Crystal	Symmetry	Method	Result	measured
B2 CuZn	-	LAK	formation energy -0.1 eV/atom	formation enthalpy = -23.9 kJ/mol
Eu3In2P4	Pnnm, no. 58	BLYP	magnetic moment 2.3 μB/atom	-
K3SbS4	Cmc2_1, no. 36	r²SCAN0	lattice constant a 10.705 Å; lattice constant b 11.367 Å; lattice constant c 7.704 Å	a = 10.731, b = 11.279, c = 7.709 Å (powder, 295 K, synchrotron X-ray diffraction, on the paper's own axes)
orthorhombic I	-	HSE06, corrected for spin-orbit coupling	theoretical least direct gap 1.96 eV	band gap = 1.3 eV
SrGa2S4	Fddd, no. 70	BLYP	volume 26 Å³/atom	-
alpha-Li3N	-	r²SCAN0	lattice constant a 3.584 Å; lattice constant c 3.838 Å	a = 3.66, c = 3.88 Å (C32 type (approximately))
LiGaSe2	Pna2_1, no. 33	r²SCAN0	theoretical band gap 4.2 eV	band gap = 3.66 eV (at 80 K, from the optical absorption edge, on a single crystal)
CsCl-type CsAu	Pm-3m	HSE06, corrected for spin-orbit coupling	theoretical band gap 1.3 eV	optical gap = 2.6 eV (optical absorption)
A15 Ti3Ir	-	PBE+D3	longitudinal speed of sound 4.74 km/s; transverse speed of sound 1.44 km/s; Debye temperature 197 K	Debye temperature = 238 K (calorimetric, specific heat)
scheelite-type BaWO4	I4_1/a, no. 88	r²SCAN0	theoretical least direct gap 7.63 eV	-
YCu2	Imma, no. 74	HSEsol	isotropic shear modulus 17.2 GPa; isotropic Young's modulus 48.3 GPa; isotropic Poisson's ratio 0.407; elastic constant C11 135 GPa; elastic constant C12 55.7 GPa; elastic constant C13 83.5 GPa	-
CsHoZnTe3	Cmcm, no. 63	r²SCAN0	volume 36 Å³/atom	volume = 35.31 Å³/atom (153 K, diffraction)